Within PBE, Ag$_{2}$Cd in P6$_{3}$/mmc is found to have a volume per atom of 20 Å³ per atom. Within PBEsol, GaAlPSb in P3m1 is found to have a volume per atom of 25 Å³ per atom. Experiment gives NaNCO (R3m) a volume of 13.93 Å³/atom (diffraction). Within LDA, NaNCO in R3m is found to have a volume per atom of 13 Å³ per atom. Within PBE, TiMoAl6 in C2/m is found to have a volume per atom of 15 Å³ per atom. HfPt2SSe5 in Cm was studied in PET-OMat-S+D3(BJ) (machine-learned potential), where its volume per atom equals 21 Å³ per atom. LiAlC in F-43m was studied in rev-vdW-DF2, where its volume per atom equals 10 Å³ per atom. YTiCdSi2 in P3m1 was studied in PBEsol, where its volume per atom equals 21 Å³ per atom. CsRb3Pt2Cl12 in P-4m2 was studied in MACE-MPA-0 (machine-learned potential), where its volume per atom equals 32 Å³ per atom. Within PET-OMat-S+D3(BJ) (machine-learned potential), Ga$_{4}$In$_{4}$As$_{3}$PSb$_{4}$ in P3m1 is found to have a volume per atom of 28 Å³ per atom. Within PBEsol, Zn$_{2}$SeTe in R3m is found to have a volume per atom of 25 Å³ per atom. Within r²SCAN, SnSi$_{5}$N$_{8}$ in Pm is found to have a volume per atom of 11 Å³ per atom. Ga$_{4}$AlP$_{5}$ in Imm2 was studied in PET-MAD-S 1.6 (machine-learned potential), where its volume per atom equals 20 Å³ per atom. NiAg in R$\bar{3}$m was studied in PBEsol, where its volume per atom equals 14 Å³ per atom. As measured, MgO (Fm-3m) has a volume of 9.33 Å³/atom (diffraction). periclase (MgO) was studied in PBEsol, where its volume per atom equals 9 Å³ per atom. Within CHGNet 0.3.0 (machine-learned potential), Ca$_{6}$CoNiTi$_{2}$O$_{12}$ in R32 is found to have a volume per atom of 12 Å³ per atom. Experiment gives HfGeO4 (I41/a) a volume of 10.34 Å³/atom (diffraction). HfGeO4 in Cmmm was studied in PBEsol, where its volume per atom equals 11 Å³ per atom.